DFT results

- InScN2 (R3m), at the lattice parameters of InAlN2: r²SCAN calculated E_g^dir 2.200 eV
- BaTiF6 (R-3m), on the lattice of BaGeF6: r²SCAN calculated E_g^dir 5.138 eV
- zinc-blende ZnS (F-43m): GW (G0W0 from PBE) calculated E_g^dir 3.365 eV; vs observed: band gap 3.7 eV (zinc blende)
- CaCN2 (R-3m): PBE0@PBE calculated E_g^dir 6.416 eV
- rock-salt magnesium selenide, +3.6% [110]/[001] shear strain: GW (G0W0 from PBE) calculated E_g^dir 3.683 eV; vs observed: unstrained MgSe (zinc blende, F-43m): band gap 4.05 eV (300 K)
- zinc-blende CdS (F-43m): GLLB-SC calculated E_g^dir 2.359 eV; vs observed: band gap 2.42 eV (sphalerite, 298 K)
- Sc2InN3 (I4/mmm), ε = +2.4% along [001], all other strain components zero: TPSS calculated E_g^dir 0.591 eV
- Al2BAs3 (P3m1): HSE06@PBE calculated E_g^dir 1.143 eV
- carbon (Fd-3m), under uniaxial strain of +1.6% in the [001] direction: GW (G0W0 from PBE) calculated E_g^dir 7.179 eV; vs observed: unstrained C (diamond, Fd-3m): smallest direct gap 7.02 eV (single crystal, 295 K, type IIb, optical)
- KNaTe (P4/nmm): HSE06@PBE calculated E_g^dir 2.800 eV
- antifluorite diberyllium carbide, under 20 GPa pressure: GW (G0W0 from PBE) calculated E_g^dir 5.512 eV
- ScGaN2 (P3m1): HSE calculated E_g^dir 3.563 eV
- PbFCl-type lanthanum fluoride sulfide, +1.5% equibiaxial strain in (001): PBE0@PBE calculated E_g^dir 3.304 eV; vs observed: unstrained LaSF (P4/nmm): band gap 2.71 eV (powder, diffuse reflectance)
- antifluorite dirubidium selenide, +1.2% equibiaxial strain in (001): HSE06@PBE calculated E_g^dir 2.898 eV
- indium(III) phosphide, under uniaxial strain of +1.5% in the [001] direction: GW (G0W0 from LDA) calculated E_g^dir 1.199 eV; vs observed: unstrained InP (sphalerite, F-43m): band gap 1.35 eV (at Γ)
- 2H delafossite copper(I) gallium oxide: HSE calculated E_g^dir 3.841 eV; vs observed: CuGaO2 (Pna21): band gap 1.47 eV (powder, diffuse reflectance absorption edge)